Computed values

According to PET-OMat-S (machine-learned potential), Lu₃AgGa₂ (space group No. 123) (remark: doubtful: it relaxed to a cell whose proportions differ from the given one's by over 8%) has a shear modulus (Hill average) of 27.15 GPa, a Young's modulus (Hill average) of 71.88 GPa, an elastic constant C11 of 81.18 GPa, an elastic constant C12 of 56.46 GPa, an elastic constant C13 of 62.82 GPa and an elastic constant C33 of 87.99 GPa. At the DFT (PBEsol) level, SrTa₂S₅O (space group No. 8) (remark: doubtful) shows a mean electronic relative permittivity of 8.633 and a long-wavelength refractive index (mean over directions) of 2.938. At the DFT-LDA level, Nb₂S (space group No. 129) (+2% [110] uniaxial strain) shows a volume of 16.3 Å³/atom. At the Tersoff (force field) level, Si₃C (space group No. 12) (-0.75% (001) biaxial strain) shows an energy relative to the unstrained cell of 1.148 meV/atom and a mean in-plane stress, positive in tension of -1.728 GPa. At the DFT (PBEsol) level, YAlCO (space group No. 186) shows a static dielectric constant of 18.6. At the HSE12s level, Cd₂Zn₅Se₇ (space group No. 160) (with the lattice vectors of Cd₂Zn₅S₇) shows a calculated smallest direct gap of 2.340 eV. At the DFT (r2SCAN) level, cubic Laves phase SrPd₂ (space group No. 227) shows a density of states within about 0.2 eV of the Fermi level of 0.370 states/eV per atom, a Drude plasma energy (mean over directions) of 2.900 eV and a resistivity times mean free path, ρλ (mean over directions) of 31.10 10⁻¹⁶ Ω m². At the DFT (PBEsol) level, zircon-type hafnium orthosilicate (-1% (110) biaxial strain) shows a volume of 10.7 Å³/atom. In the lab, unstrained HfSiO4 (I41/amd) shows a volume of 10.73 Å³/atom (diffraction). At the hybrid DFT (HSE06) level, BaMgIn₃ (space group No. 107) shows a calculated band gap of 0.00 eV. At the DFT-LDA level, Mo₃S₂Se₄ (space group No. 164) shows a density of states within about 0.2 eV of the Fermi level of 0.410 states/eV per atom. According to DSH+SOC, BaSrSn₂N₄ (space group No. 82) (+1% [110] uniaxial strain) has a calculated band gap of 2.66 eV. At the DFT (PBEsol) level, AgHgPSe₄ (space group No. 7) shows a formation energy of -0.13 eV/atom. According to r2SCAN+rVV10, GeC2N2S2 (space group P-1) has a volume of 19.0 Å³/atom. According to PET-OMAD-S (machine-learned potential), In₄Ga₃As₇ (space group No. 160) has an elastic constant C44 of 24.80 GPa, a Poisson's ratio (Hill average) of 0.284, a Vickers hardness (empirical estimate) of 4.304 GPa, a longitudinal speed of sound in a polycrystal of 4.157 km/s, a transverse speed of sound in a polycrystal of 2.284 km/s and an elastic Debye temperature of 256.2 K. According to DFT (r2SCAN), InGa₂AlN₂As₂ (space group No. 6) (external pressure of 2 GPa) has a longest distance from As to its first shell of neighbours of 2.508 Å and a change in volume of -1.870 %. According to DFT (PBEsol), Y₅SbAs₄ (space group No. 71) (with the lattice vectors of Sc₅SbAs₄) has a lowest optical phonon at the zone centre (negative if imaginary) of 62.23 cm⁻¹. According to DFT (PBEsol), BeHg₄S₅ (space group No. 82) (remark: doubtful: the gap is so narrow that the bands may be inverted) has a hole mass (harmonic mean over directions) of 0.121 m_e. According to PET-MAD-S 1.6 (machine-learned potential), Y₄Te₅Se₃ (space group No. 42) has a bulk modulus of 63 GPa. According to vdW-DF, ScInBiO₂ (space group No. 107) (-1.2% (001) biaxial strain) has a calculated band gap of 0.00 eV. At the hybrid DFT (HSE06) level, BaAlGaSn₂ (space group No. 119) shows a density of states within about 0.2 eV of the Fermi level of 0.406 states/eV per atom. At the DFT (PBEsol) level, Nb2MoRu4Ag (space group P4/mmm) shows a lowest optical phonon at the zone centre (negative if imaginary) of 111.8 cm⁻¹. At the DFT (PBEsol) level, Pr2CoCu3B4 (space group C222) shows a formation energy of -0.10 eV/atom. At the r2SCAN+rVV10 level, Si₅C (space group No. 156) (+1.6% (0001) biaxial strain) shows a volume of 17.1 Å³/atom. At the DFT (r2SCAN) level, RuAl₅ (space group No. 140) (with the lattice vectors of CoAl₅) shows a mean distance to the nearest neighbour of 2.498 Å and a mean distance from the Ru site to its 10 nearest neighbours of 2.525 Å.